With PBEsol, we obtain for Bi2Mn2BaO (space group P4/mmm, tetragonal) a formation energy from the elements of -0.62 eV per atom.
With MACE-MPA-0 (machine-learned potential), we obtain for Zn3BN3 (space group P4/mmm, tetragonal) a frequency of the lowest Γ-point optical mode (negative values denote imaginary frequencies) of 53.35 cm-1.
Calculations on Al2GaInSbAs3 (space group Cm, monoclinic) with HSE06 yield a N(E) within ~0.4 eV of EF of 0.353 states/eV per atom.
Calculations on KCaP (space group P-62m) with r²SCAN yield a calculated density of 2.181 g/cc, an average nearest-neighbor distance ⟨dNN⟩ of 3.108 Å, a cell length a of 7.997 Å, a lattice parameter c of 4.543 Å and an average distance from the K site to its 12 nearest neighbors of 3.397 Å.
With BLYP, we obtain for PdPt2Si (space group Fmmm, orthorhombic) (remark: doubtful: it includes the strain energy of another functional's geometry) a formation energy from the elements of -0.31 eV per atom.
With PBEsol, we obtain for PdV3Ti2 (space group R-3m, rhombohedral) (remark: without LO-TO splitting) a highest Γ-point phonon frequency of 377 cm-1.
With r²SCAN, we obtain for Pd8VNb (space group Cmmm, orthorhombic) a frequency of the lowest Γ-point optical mode (negative values denote imaginary frequencies) of 82.63 cm-1.
Calculations on cubic boron nitride ([001] axis strained uniaxially by +2.4%) with TM yield a strain-induced change in total energy of 7.372 meV atom⁻¹ and a uniaxial stress (+ tensile, − compressive) of 17.35 GPa.
With r²SCAN, we obtain for CaO3 (space group Aea2, orthorhombic) (under biaxial strain of +1.5% in the (001) plane, other dimensions fixed) an average nearest-neighbor distance ⟨dNN⟩ of 1.685 Å, a distance from calcium to the closest atom in its first coordination shell of 2.394 Å and a longest Ca–X distance (X = first-shell neighbor) of 3.092 Å.
Calculations on SnHgAg2STe3 (space group Cm, monoclinic) with LDA yield a frequency of the lowest Γ-point optical mode (negative values denote imaginary frequencies) of 23.89 cm-1.
Calculations on Ag2CaBaP2 (space group P-3m1, trigonal) with r²SCAN yield an ω_max(Γ) of the simulation cell of 286.8 cm-1.
Calculations on PdTi4 (space group I4/mmm, tetragonal) with r²SCAN+SOC yield a N(E) within ~0.2 eV of EF of 1.276 states/eV per atom.
With PBEsol+DMFT, we obtain for MnPt (space group R-3m, rhombohedral) (remark: not the ground state) a theoretical electronic band gap of 0.00 eV. As measured, MnPt (P4/mmm) has a band gap of 0 eV (metallic, no gap).
Calculations on AlGaSrTe2S2 (space group Pnc2, orthorhombic) with mBEEF yield a formation energy from the elements of -1.16 eV per atom.
With MACE-MPA-0 (machine-learned potential), we obtain for Si2Ge3C (space group Imm2) (+1% biaxial strain in the (001) plane) an atomic volume of 17.8 Å³ per atom.
With r²SCAN, we obtain for HfTlCsF6 (space group P312, trigonal) (remark: doubtful: two programs disagree under PBEsol) a lattice parameter c of 5.590 Å and an average distance from the Hf site to its 6 nearest neighbors of 2.008 Å.
Calculations on ZnBa3N2O (space group P4/mmm, tetragonal) with vdW-DF2 yield a formation energy from the elements of -1.51 eV per atom.
Calculations on ZnMg3O4 (space group Pm-3m, cubic) with WC yield an atomic volume of 9.6 Å³ per atom.
Calculations on sodium gallate (NaGaO2) (space group I-42d, tetragonal) with HSE06 yield an atomic volume of 13.1 Å³ per atom. Experimentally, NaGaO2 (Pna21) has a volume of 13.12 Å³/atom (diffraction).
With MACE-MPA-0 (machine-learned potential), we obtain for Gd3ScC (space group Pm-3m) (remark: without LO-TO splitting) a highest Γ-point phonon frequency of 193 cm-1.
With r²SCAN, we obtain for GeSi11 (space group P3m1) an atomic volume of 20.3 Å³ per atom.
Calculations on cubic perovskite cesium magnesium chloride with LDA yield a modulus of rigidity (Hill average) of 25.22 GPa, a Young's modulus (Voigt–Reuss–Hill average) of 63.01 GPa, an elastic constant C11 of 76.00 GPa, an elastic constant C12 of 24.86 GPa and an elastic constant C44 of 24.99 GPa.
With HSE06, we obtain for GaIn3P3Sb (space group Pmm2, orthorhombic) a shear sound speed (polycrystalline) of 2.644 km s⁻¹ and a Debye temperature ΘD from the average sound velocity of 294.7 K.
Calculations on ZnMg3Ge2O8 (space group R-3m, rhombohedral) with WC (remark: doubtful) yield a directionally averaged hole effective mass (harmonic mean) of 1.358 mₑ.
Calculations on scandium disilicide (ScSi2) (space group Cmcm, orthorhombic) with PBEsol yield an electrical resistivity at 300 K of 14.5 μΩ-cm.
With PET-OMat-S (machine-learned potential), we obtain for In2Mg2NaBa (space group P-3m1, trigonal) an atomic volume of 31.0 Å³ per atom.
Calculations on lead(IV) sulfide (PbS2) (space group P63mc, hexagonal) with rev-vdW-DF2 (remark: doubtful: it relaxed to a cell whose proportions differ from the given one's by over 8%) yield a N(E) within ~0.2 eV of EF of 0.335 states/eV per atom.
Calculations on Mn2TaHf (space group P4/mmm, tetragonal) with PBEsol+DMFT yield a largest local d moment surviving at long times in the paramagnet of 0.278 μ_B, a maximum instantaneous local moment of a d shell of 1.842 μ_B and a quasi-particle mass in units of the bare band mass of 1.343.
With r²SCAN, we obtain for Ga2AlCu6Mg3 (space group C2/m, monoclinic) a N(E) within ~0.4 eV of EF of 0.238 states/eV per atom, an ω_max(Γ) of the simulation cell of 333.3 cm-1 and a mixing enthalpy with respect to P4/mmm MgCu2Ga and P4/mmm MgCu2Al of 5.181 meV atom⁻¹.
Calculations on ScBaSi (space group P4/nmm, tetragonal) with PBEsol yield a 300 K lattice-scattering resistivity in the basal plane of 80.63 μΩ-cm, an e-ph resistivity at room temperature (I ∥ c) of 65.36 μΩ-cm, an electron-phonon mass enhancement parameter λ of 0.575 and an electron mean free path (EMFP) at room temperature of 2.973 nm.
Calculations on ScYO3 (space group R-3) with SCAN (remark: doubtful: it includes the strain energy of another functional's geometry) yield a formation energy from the elements of -3.90 eV per atom.
With LDA, we obtain for Zr3S3Se2Te (space group P3m1, trigonal) (under biaxial strain of -2.4% in the (0001) plane, other dimensions fixed) a N(E) within ~0.2 eV of EF of 0.223 states/eV per atom, a strain-induced change in total energy of 13.41 meV atom⁻¹ and a mean biaxial stress (tension positive) of -3.904 GPa.